First-principles data

| Formula | Symmetry | System | Theory | Remark | Result | lab value |
|---|---|---|---|---|---|---|
| Ruddlesden-Popper Sr2TiO4 | I4/mmm | Se substituting for O (next to 1 Ti), 5% Se | r²SCAN+rVV10 | - | calculated largest energy gap near the Fermi level 1.952 eV; calculated HOMO-LUMO gap 1.952 eV | undoped Sr2TiO4 (Ruddlesden-Popper n=1 layered perovskite, tetragonal, I4/mmm): band gap = 3.33 eV (powder, UV-Vis diffuse reflectance) |
| PtCo3Fe3 | I4mm | - | r²SCAN | doubtful: the cells may differ in a second way, such as a distortion that only some of them made, so their differences needn't come from the stated change | average distance between Pt and its 12 nearest neighbours 2.709 Å | - |
| Al3Ru6NbTi2 | C2/m | neutral V_Ru (next to 4 Al, 2 Nb and 2 Ti), relative to the pure elements, supercell of 24 atoms | PET-MAD-S 1.6 (machine-learned potential) | - | energy of formation 2.43 eV | - |
| Zn8SSe7 | R3m | neutral S_Se (site 1 of 7), relative to the pure elements, supercell of 48 atoms | PBEsol | - | energy of formation -0.28 eV | - |
| UNI | - | neutral N vacancy in a sheet, 24-atom cell, from the pure elements | r²SCAN | - | energy of formation 3.37 eV | - |
| 2H-molybdenum disulphide | P6_3/mmc | - | r²SCAN | - | calculated largest energy gap near the Fermi level 1.010 eV; calculated HOMO-LUMO gap 1.010 eV | - |
| ZrPt2Se5Te | Cm | sheet, 1 layer | rVV10 | doubtful | CBM depth below vacuum 4.65 eV | - |
| Bi2Sb2S3Se3 | Pmc2_1 | 2D sheet, 2 layers thick | rVV10 | - | CBM effective mass 0.29 m₀ | - |
| VMoN | P4/nmm | (100) surface, 4.3 Å film | r²SCAN | - | mean nearest-neighbor separation 1.940 Å; slab thickness between the outermost nuclei 2.835 Å; shortest interatomic distance d_min 1.867 Å | - |
| GdNbO4 | C2/c | (010) surface, 11.0 Å film | HISS | - | maximum site-projected spin moment 6.934 μB | - |
| RuVTa6 | I4/mmm | Fe_Ru, on 1 of 4 sublattice sites | r²SCAN | - | ΔE_sub 1.61 eV | - |
| AuAg5 | P4/mmm | - | SCAN+rVV10 | - | calculated band gap 0.00 eV | - |
| InFe7N2 | Fm-3m | C_N, on 1 of 8 sublattice sites | PBEsol | - | ΔE_sub 0.75 eV | - |
| Sr3SSe2 | P-3m1 | - | PET-OMat-S+D3(BJ) (machine-learned potential) | - | bulk modulus B0 46 GPa | - |
| rock-salt ZnO | Fm-3m | Se substituting for O, 1 in 27 | r²SCAN | - | ΔE_sub 4.43 eV | - |
| YVO4 (yttrium orthovanadate) | I4_1/amd | Nb_V, on 1 of 6 sublattice sites | PBEsol | - | ΔE_sub -0.24 eV | - |
| BaMgAg2In2 | P-3m1 | - | LDA | - | ΔEf -0.33 eV/atom | - |
| CdPb4Te3S2 | Imm2 | - | r²SCAN | doubtful | direction-averaged hole mass mh (harmonic mean) 0.252 m₀ | - |
| ZnBeS2(010) surface | Pmc2_1 | 12.5-Å-thick slab | HSEsol | - | ionisation energy 6.65 eV | - |
| Mo2RuVO10 | P4 | neutral B_i, 28-atom simulation cell | PBEsol | - | density of states within about 0.4 eV of the Fermi energy 0.312 states/eV per atom; spin polarization P close to the Fermi level 40.64 %; M_tot per cell 2.639 μB; maximum site-projected spin moment 0.946 μB | - |
| TaHf3S2TeSe5 | Pm | - | r²SCAN+D3(BJ) | - | mass per unit volume 7.344 g/cm³; mean nearest-neighbor separation 2.598 Å; cell parameter a 8.876 Å; lattice parameter b 3.669 Å; lattice parameter c 9.047 Å; conventional unit cell angle β 90.47 deg | - |
| RhIr9Nb2 | P4/mmm | - | PBEsol | - | ΔEf -0.38 eV/atom | - |
| Cu4PdPt4 | I4/mmm | - | PET-OMAD-S (machine-learned potential) | - | ΔEf -0.10 eV/atom | - |
| BeK2O2 | P2_1/c | N_O (next to 1 Be), on 1 of 16 sublattice sites | DD-RSH-CAM | - | calculated HOMO-LUMO gap 5.521 eV; M_tot per cell 1 μB; maximum site-projected spin moment 0.573 μB | - |